First-principles data

coloradoite (mercury telluride)
functional: r2SCAN+D3
aggregate shear modulus: 13.6 GPa
Young's modulus of a randomly oriented polycrystal: 36.8 GPa
Poisson's ratio (polycrystalline average): 0.356
c11: 52.4 GPa
c12: 37.6 GPa
c13: 37.6 GPa
measured: shear modulus = 14.7 GPa, Young's modulus = 39.4 GPa (290 K, Hill average from single-crystal stiffnesses), Poisson's ratio = 0.344 (isotropic average of measured elastic constants), C11 = 54.8 GPa (zincblende, 290 K), C12 = 38.1 GPa (zincblende, 290 K)

tetragonal trinickel phosphide
functional: HSE06+D3
aggregate shear modulus: 87.1 GPa
Young's modulus of a randomly oriented polycrystal: 231 GPa
Poisson's ratio (polycrystalline average): 0.327
c11: 321 GPa
c12: 187 GPa
c13: 161 GPa

wurtzite indium nitride (P63mc)
functional: MS2
aggregate shear modulus: 51.9 GPa
Young's modulus of a randomly oriented polycrystal: 138 GPa
Poisson's ratio (polycrystalline average): 0.330
c11: 212 GPa
c12: 108 GPa
c13: 91.3 GPa
measured: C12 = 104 GPa (298 K); InN (P63mc): C11 = 225 GPa (film, grazing-incidence inelastic x-ray scattering), C13 = 108 GPa (film, grazing-incidence inelastic x-ray scattering)

spinel zinc gallate (Fd-3m)
functional: r2SCANh
aggregate shear modulus: 90.4 GPa
Young's modulus of a randomly oriented polycrystal: 236 GPa
Poisson's ratio (polycrystalline average): 0.307
c11: 281 GPa
c12: 166 GPa
c13: 166 GPa
measured: Young's modulus = 227 GPa (polycrystal)

yttrium gallium garnet (Y3Ga5O12)
functional: HSE06+D3
aggregate shear modulus: 93.6 GPa
Young's modulus of a randomly oriented polycrystal: 240 GPa
Poisson's ratio (polycrystalline average): 0.282
c11: 301 GPa
c12: 124 GPa
c13: 124 GPa
measured: shear modulus = 92 GPa (garnet, single crystal, average from measured elastic constants, Brillouin scattering), Young's modulus = 235 GPa (garnet, single crystal, average from measured elastic constants, Brillouin scattering), Poisson's ratio = 0.28 (garnet, single crystal, average from measured elastic constants, Brillouin scattering), C11 = 290.3 GPa (garnet, single crystal, 300 K), C12 = 117.3 GPa (garnet, single crystal, 300 K)

EuIrGe3 (I4mm)
functional: GGA-PBE
aggregate shear modulus: 42.1 GPa
Young's modulus of a randomly oriented polycrystal: 110 GPa
Poisson's ratio (polycrystalline average): 0.303
c11: 160 GPa
c12: 46.9 GPa
c13: 66.2 GPa

AlB2-type CrB2 (P6/mmm)
functional: rVV10
aggregate shear modulus: 187 GPa
Young's modulus of a randomly oriented polycrystal: 453 GPa
Poisson's ratio (polycrystalline average): 0.208
c11: 601 GPa
c12: 139 GPa
c13: 113 GPa
measured: shear modulus = 175 GPa (single crystal, 300 K, rectangular parallelepiped resonance), Young's modulus = 540 GPa, Poisson's ratio = 0.207 (300 K, Hill average of measured elastic constants), C11 = 583.7 GPa (single crystal, 300 K, rectangular parallelepiped resonance), C12 = 117.3 GPa (single crystal, 300 K, rectangular parallelepiped resonance), C13 = 119.7 GPa (single crystal, 300 K, rectangular parallelepiped resonance)

CsCl-type TmCd (Pm-3m)
functional: B3LYP
aggregate shear modulus: 30.1 GPa
Young's modulus of a randomly oriented polycrystal: 77.3 GPa
Poisson's ratio (polycrystalline average): 0.284
c11: 81.0 GPa
c12: 49.0 GPa
c13: 49.0 GPa